First-principles data

| formula | symmetry | system | method | remark | result | experimental value |
|---|---|---|---|---|---|---|
| copper(II) sulfate | I-4, no. 82 | - | AM05 | doubtful: the cells may be in different spin or electronic states, so their differences needn't come from the stated change | net magnetic moment 0.16 μB per atom | - |
| ordered Ca2Sn0.5Si0.5O4 | Cmmm, no. 65 | at the lattice parameters of Ca4SiGeO8 | DFT (PBEsol) | doubtful: two programs disagree under PBEsol | calculated band gap 4.22 eV | - |
| Pb3Au4La | P4/mmm, no. 123 | - | hybrid DFT (HSE06) | doubtful | density of states within about 0.2 eV of the Fermi level 0.290 states/eV per atom | - |
| SnPb5Se6 | P-3m1, no. 164 | uniaxial [0001] strain of +2% | DFT (r2SCAN) | - | volume 29.3 Å³ per atom | - |
| Ga2Al2BP5 | R3m, no. 160 | ordered R3m structure with 14% unlike-atom pairs | DFT (PBEsol) | - | formation energy -0.31 eV per atom | - |
| Sr2Mg5Si3 | P4mm | - | DFT (r2SCAN) | - | formation energy -0.32 eV per atom | - |
| MoTiVS6 | P3m1, no. 156 | at the lattice parameters of WTiMoS6 | HSEsol | - | net magnetic moment 0.11 μB per atom | - |
| C14H14N4S6 | P-1, no. 2 | - | HSE06+D3(BJ) | - | calculated band gap 1.25 eV | - |
| Ga2Ge2O7 | C2/c, no. 15 | - | MACE-MPA-0 (machine-learned potential) | - | shear modulus (Hill average) 48.43 GPa; Young's modulus (Hill average) 123.0 GPa; highest zone-centre vibration of the computed cell 853.0 cm⁻¹; Poisson's ratio (Hill average) 0.270; longitudinal speed of sound in a polycrystal 5.668 km/s; transverse speed of sound in a polycrystal 3.184 km/s | - |
| ordered Cd2Se0.5S0.5Po | Fmm2, no. 42 | - | DFT (r2SCAN) | - | volume 32.4 Å³ per atom | - |
| Na2LuScTe4 | P2/m | - | mBEEF | - | volume 29.8 Å³ per atom | - |
| Mn2GeSn | P4/mmm | on the lattice of Mn2GeAl | DFT (r2SCAN) | - | calculated band gap 0.00 eV | - |
| V3Te2Se4 | Cm, no. 8 | - | r2SCAN+D3(BJ) | - | density of states within about 0.2 eV of the Fermi level 0.486 states/eV per atom | - |
| Hf2ZrSn2Te10 | P-3m1 | - | rev-vdW-DF2 | - | volume 30.8 Å³ per atom | - |
| Nb4O5 | P4_2/nmc, no. 137 | (110) biaxial strain, ε = -0.8% | DFT (r2SCAN) | - | volume 11.7 Å³ per atom | unstrained Nb4O5 (P42/nmc): volume 11.83 Å³/atom (diffraction) |
| SnGeSc4Te8 | R3m | - | DFT (r2SCAN) | - | mean electron effective mass 0.87 electron masses | - |
| C16H11ClO | P1, no. 1 | - | DFT (LDA) | doubtful: it includes the strain energy of another functional's geometry | formation energy -0.10 eV per atom | - |
| stannite Cu2CdSiTe4 | I-42m | - | hybrid DFT (HSE06) | - | calculated smallest direct gap 1.308 eV | - |
| PbCs2F2Br4 | C2/m, no. 12 | - | SevenNet-0+D3(BJ) (machine-learned potential) | doubtful: it relaxed to a cell whose proportions differ from the given one's by over 8% | lowest optical phonon at the zone centre (negative if imaginary) -28.29 cm⁻¹ | - |
| Nb12O29 | C2/m | - | DFT (r2SCAN) | - | shortest distance from O to its first shell of neighbours 1.753 Å; longest distance from O to its first shell of neighbours 2.379 Å | - |
| ordered AlP0.625As0.375 | Amm2, no. 38 | at the lattice parameters of Al8P5Sb3 | mBJ | doubtful | mean electron effective mass 0.38 electron masses | - |
| Sn2NbS3Te2Se | Cm, no. 8 | - | r2SCAN+rVV10+SOC | - | density of states within about 0.2 eV of the Fermi level 0.327 states/eV per atom | - |
| BiCd2SbO6 | R-3, no. 148 | - | PBEsol+D3 | - | mean electron effective mass 0.86 electron masses | - |
| NaFeAlH6 | P312 | +1.5% biaxial strain in the (0001) plane | DFT (LDA) | - | calculated smallest direct gap 0.887 eV | - |